First-principles data

When BaS$_{3}$Sn (R$\bar{3}$c, No. 167) is calculated with DFT-LDA (remark: doubtful: it includes the strain energy of another functional's geometry), the formation energy from the elements is -1.17 eV atom⁻¹. When INa$_{2}$O$_{6}$Sc (R$\bar{3}$, No. 148) is calculated with RPA@r2SCAN, the formation energy from the elements is -1.85 eV atom⁻¹. We ran HSE06 hybrid DFT on Hf2TiPt9 (P-3m1) (-0.75% biaxial strain in the (0001) plane) and found that its electronic density of states near the Fermi level (within about 0.4 eV) is 0.281 states/eV per atom, its strain energy per atom is 2.781 meV/atom and its direction-averaged in-plane stress σ$_{ip}$ (positive for tension) is -3.850 GPa. We ran HSE06 hybrid DFT on orthorhombic Mo$_{2}$O$_{8}$Zr (+2% uniaxial deformation along [001]) and found that its calculated electronic band gap is 4.68 eV. We ran SevenNet-0 (machine-learned potential) on AlCaLa$_{2}$O (P4/mmm, No. 123) and found that its V/N is 24.4 Å³/atom. When Y2Rh3Zn (R-3m) is calculated with r2SCAN meta-GGA, the density is 8.678 g cm⁻³, the average nearest-neighbour interatomic distance is 2.671 angstrom, the unit-cell edge length a is 5.532 angstrom, the unit-cell parameter c is 11.95 angstrom and the mean Y-site bond distance (CN = 16) is 3.155 angstrom. We ran r2SCAN+rVV10 on stannite CdCu$_{2}$GeSe$_{4}$ (I$\bar{4}$2m, No. 121) (-1.2% biaxial strain parallel to (001)) and found that its strain energy per atom is 1.492 meV/atom and its direction-averaged in-plane stress σ$_{ip}$ (positive for tension) is -0.878 GPa. When F$_{6}$SbTl (R$\bar{3}$, No. 148) is calculated with r2SCAN meta-GGA, the electron band mass is 0.96 mₑ. We ran HSE06+BSE on HfO$_{2}$ (Pca2$_{1}$, No. 29) (+1% uniaxial deformation along [100]) and found that its refractive index n at 589 nm with electron-hole interaction is 2.246. In experiments on unstrained HfO2 (phase not stated), the refractive index is 1.95 (infrared). When Sc3Hf2AlRh6 (Immm) is calculated with r2SCAN meta-GGA, the electronic density of states near the Fermi level (within about 0.4 eV) is 0.552 states/eV per atom and the highest phonon frequency at q = 0 for the cell used in the calculation is 287.1 cm^-1. We ran HSE06 hybrid DFT on h-BN (P6$_{3}$/mmc, No. 194) (under 2 GPa) and found that its calculated lowest direct band-gap energy E$_{dir}$ is 5.863 eV. Experiment gives BN (hexagonal (layered), P63/mmc) a smallest direct gap of 6.42 eV (film, 300 K, photocurrent excitation spectroscopy). When B$_{2}$HfRu$_{2}$ (I4/mmm, No. 139) is calculated with RPA@r2SCAN, the formation energy from the elements is -0.43 eV atom⁻¹. We ran r2SCAN meta-GGA on HfN$_{3}$TiV (P3m1, No. 156) (+0.8% biaxial strain parallel to (0001)) and found that its electronic density of states near the Fermi level (within about 0.2 eV) is 0.503 states/eV per atom, its strain energy per atom is 1.728 meV/atom and its direction-averaged in-plane stress σ$_{ip}$ (positive for tension) is 3.408 GPa. When Ga$_{4}$SrY (F$\bar{4}$3m, No. 216) is calculated with DFT (PBEsol), the formation energy from the elements is -0.50 eV atom⁻¹. When VMo (P4/nmm) is calculated with DFT (PBEsol), the electronic density of states near the Fermi level (within about 0.2 eV) is 0.707 states/eV per atom, the average v$_{F}$ is 5.810 10⁵ m/s, the Hill shear modulus is 89.98 GPa, the E$_{Hill}$ is 239.9 GPa, the C11 is 425.1 GPa and the C12 is 143.5 GPa. We ran r2SCAN+D3(BJ) on Bi3S3O2 (I4/mmm) (+1.5% uniaxial strain along [100]) and found that its V/N is 20.6 Å³/atom. Measurements on unstrained Bi3S3O2 (I4/mmm) find a volume of 20.31 Å³/atom (diffraction). We ran BEEF-vdW on ordered PbSnS$_{0.5}$Se$_{1.5}$ (Pmm2, No. 25) and found that its V/N is 29.5 Å³/atom. When Ba$_{2}$O$_{4}$Pt (Cmmm, No. 65) is calculated with r2SCAN meta-GGA, the calculated lowest direct band-gap energy E$_{dir}$ is 0.766 eV. When Ti3WAl2 (P-3m1) is calculated with EAM (force field), the wavenumber of the lowest-lying optical phonon at the Brillouin zone centre (negative if imaginary) is 108.3 cm^-1. We ran GFN1-xTB (tight binding) on 1T-PtS2 (P-3m1) (remark: doubtful: it relaxed to a cell whose proportions differ from the given one's by over 8%) and found that its V/N is 16.2 Å³/atom. When PtS2 (P-3m1) is measured, the volume is 18.26 Å³/atom (diffraction). When Y2LuAlO (P4/mmm) (at 15 GPa) is calculated with r2SCAN meta-GGA, the V/N is 18.0 Å³/atom. We ran DFT (PBEsol) on ordered LiSr$_{0.5}$Ca$_{0.5}$As (P$\bar{3}$m1, No. 164) and found that its electron band mass is 0.43 mₑ. We ran HSE06 hybrid DFT on Cu2ZnSiS4 (Pc) (+1.5% biaxial strain in the (001) plane) and found that its calculated electronic band gap is 2.96 eV. As measured, unstrained Cu2ZnSiS4 (α, orthorhombic) has a band gap of 3.04 eV. We ran r2SCAN meta-GGA on BiKTe$_{2}$ (R3m, No. 160) (remark: doubtful) and found that its phonon thermal conductivity along the c-axis at 300 K is 0.972 W/m·K.